Simulation summary

| Crystal | Symmetry | System | lab value | Theory | Result |
|---|---|---|---|---|---|
| IBr3 | P-1 | - | - | rVV10 | calculated direct gap E_g,dir 0.685 eV |
| AgCuZnSiTe3Se | P1 | - | - | r²SCAN+D4 | mixing energy relative to AgCuZnSiSe4 and AgCuZnSiTe4 in the I-4 structure 10.61 meV/atom |
| Rh3Co | Pm-3m | - | - | optB86b-vdW | formation energy 0.06 eV atom⁻¹ |
| RbCdIrBr4Cl2 | C2 | +2.4% biaxial strain in the (100) plane | - | optB88-vdW | V/N 33.2 Å³/atom |
| Na2CaO2 | P-3m1 | - | - | r2SCAN | V/N 13.6 Å³/atom |
| Tl3VSe2S2 | Fmm2 | - | - | PET-OMat-S (machine-learned potential) | mixing energy relative to Tl3VS4 and Tl3VSe4 in the I-43m structure -3.690 meV/atom |
| Ga4PAs3 | P-4m2 | on the lattice of Al4PAs3 | Ga4PAs3 (alloy, F-43m): band gap = 1.72 eV (film, photoluminescence) | r²SCAN+D4 | calculated direct gap E_g,dir 1.192 eV |
| Mg-Sr-Er compound Mg4SrEr | I-4m2 | - | - | PBEsol | mean density of states in a window of roughly ±0.4 eV centred on E_F 1.540 states/eV per atom; spin polarization P close to the Fermi level -51.43 %; largest atomic spin magnetic moment 2.400 μB; mixing energy relative to Mg2Sr and Mg2Er in the Fd-3m structure 17.50 meV/atom |